Calculated properties

* cubic Ag₃PO₄: LDA a-axis length 5.884 Å [lab value: a = 6.026 Å (diffraction)]
* CeSn3 in Pm-3m: r²SCAN+rVV10 a-axis length 4.694 Å [lab value: a = 4.721 Å (powder, 293 K, X-ray diffraction)]
* 1T-PtS₂ in P3̄m1: r²SCAN+rVV10, harmonic (remark: without LO-TO splitting) highest phonon wavenumber at q = 0 (without LO–TO splitting) 344 cm⁻¹ [lab value: PtS2 (P-3m1): highest zone-centre phonon 343 cm⁻¹ (film, Raman)]
* Ba₄Ru₃O₁₀ in Cmce: AM05 a-axis length 5.715 Å, lattice constant b 13.223 Å, cell parameter along the c axis 12.991 Å [lab value: a = 5.776, b = 13.271, c = 13.083 Å (single crystal, 295 K, single-crystal X-ray diffraction, on the paper's own axes)]
* B₄C in Cm: revTPSS computed energy band gap 2.9 eV [lab value: B4C (R-3m): band gap 2.09 eV (boron carbide, exact stoichiometry not stated; later revised value)]
* Au in Fm3̄m: PBE0 c44 35.1 GPa, c66 35.1 GPa [lab value: C44 42.2 GPa (fcc)]
* inverse spinel NiFe₂O₄ in Imma: vdW-DF2 (remark: the same as without the splitting, since it is a metal in vdW-DF2) frequency of the highest optical mode at Γ with LO–TO splitting 568 cm⁻¹
* BaIn2O4 in P21/c: r2SCAN a-axis length 10.424 Å, lattice constant b 5.847 Å, cell parameter along the c axis 14.478 Å, angle β between lattice vectors a and c 110.06 degrees
* Bi₂ZnB₂O₇ in Pba2: PBEsol a-axis length 10.795 Å, lattice constant b 10.949 Å, cell parameter along the c axis 4.895 Å [lab value: a = 10.823, b = 11.016, c = 4.884 Å (293 K, diffraction, on the paper's own axes)]
* Ba₄Cu₃Ge₂₀ in Pm3̄n: vdW-DF2 sound velocity, longitudinal 3.54 km s⁻¹, shear-wave speed 1.83 km s⁻¹, Debye temperature TD 205 K [lab value: Debye temperature 258 K (clathrate, single crystal, single-crystal X-ray diffraction)]
* argyrodite-type Ag₇AsS₆: vdW-DF3-opt2 formation energy from the elements -0.1 eV/atom [lab value: formation enthalpy -201.9 kJ/mol, or -0.1495 eV/atom (powder, 298 K, EMF with solid electrolyte)]
* P₂Se₅ in P2₁/c: BEEF-vdW mean atomic volume 33 Å³ per atom [lab value: volume 26.97 Å³/atom (295 K, diffraction)]
* NaYTe₄O₁₀ in P4₂/nbc: HSE06 computed direct gap Eg^dir 4.55 eV
* FeB-type HfSi in Pnma: HSEsol formation energy from the elements -0.9 eV/atom [lab value: formation enthalpy -142 kJ/mol (298 K)]
* CrB-type NiB: revPBE+D3 a-axis length 2.890 Å, lattice constant b 7.293 Å, cell parameter along the c axis 2.942 Å [lab value: a = 2.93 Å (oC8, on the paper's own axes)]
* Cu4O3 in I41/amd: revTPSS (remark: in its own antiferromagnetic order) magnetization M 0.0 μB/atom
* Ba₂InSbSe₅ in Cmc2₁, on the r2SCAN+rVV10 structure: DD-RSH-CAM with spin-orbit coupling computed energy band gap 1.7 eV [lab value: band gap 1.92 eV (powder)]
* Tl2Hg3Te4 in C2/c: HSE06 a-axis length 13.134 Å, lattice constant b 7.351 Å, cell parameter along the c axis 14.395 Å, angle β between lattice vectors a and c 116.96 degrees
* trigonal Mg₃Sb₂, on the r2SCAN+rVV10 structure: G0W0 from r²SCAN computed energy band gap 1.0 eV [lab value: band gap 0.82 eV (α, 298 K)]
* tetragonal KO₂: r²SCAN0 computed energy band gap 3.5 eV
* Na3AlF6 in P21/c: B3LYP a-axis length 5.426 Å, lattice constant b 5.631 Å, cell parameter along the c axis 9.506 Å, angle β between lattice vectors a and c 124.61 degrees [lab value: a = 5.392, b = 5.601, c = 7.756 Å (monoclinic alpha phase, powder, 5 K, P21/n setting, neutron diffraction, on the paper's own axes)]
* Sc₅Sn₃ in P6₃/mcm: vdW-DF-cx magnetization M 0.0 μB/atom
* o-Fe₇C₃ in Pnma: revPBE+D3 rigidity modulus μ of the isotropic aggregate 107 GPa, isotropic Young's modulus 283 GPa, polycrystalline Poisson's ratio ν 0.321, c11 391 GPa, c12 182 GPa, c13 191 GPa
* C40 VSi₂ in P6₄22: BLYP sound velocity, longitudinal 8.38 km s⁻¹, shear-wave speed 5.31 km s⁻¹, Debye temperature TD 731 K [lab value: longitudinal speed of sound 8.757 km/s (ultrasonic), transverse speed of sound 5.535 km/s (ultrasonic), Debye temperature 660 K (calorimetric, low-temperature specific heat)]
* CePt in Cmcm: r²SCAN+rVV10 magnetization M 0.5 μB/atom
* pyrophanite (MnTiO₃): r²SCAN+rVV10 (remark: the highest polar mode's) TO phonon frequency at Γ 670 cm⁻¹
* NaCl-type ThS: rVV10 formation energy from the elements -1.9 eV/atom [lab value: formation enthalpy -94.5 kcal/mol (single crystal, 298 K)]
* Na₃Li(SO₄)₂·6H₂O in R3c: HSE06+D3 rigidity modulus μ of the isotropic aggregate 17.3 GPa, isotropic Young's modulus 44.5 GPa, polycrystalline Poisson's ratio ν 0.291, c11 60.4 GPa, c12 24.3 GPa, c13 22.0 GPa
* Sr2CuO2Cl2 in I4/mmm: r²SCAN0 computed energy band gap 4.3 eV [lab value: optical gap 2.0 eV (roughly, at the peak of the charge-transfer exciton, at an unstated temperature, from the optical absorption spectrum)]
* delafossite CuAlO₂ in R3̄m: r2SCAN (remark: of the electrons alone, at long wavelengths) linear birefringence 0.350
* B20 CoSi in P2₁3: PBE bulk elastic modulus 220 GPa [lab value: bulk modulus 207 GPa]
* monoclinic ZnWO₄: r²SCAN+rVV10 cohesive energy per atom 5.76 eV/atom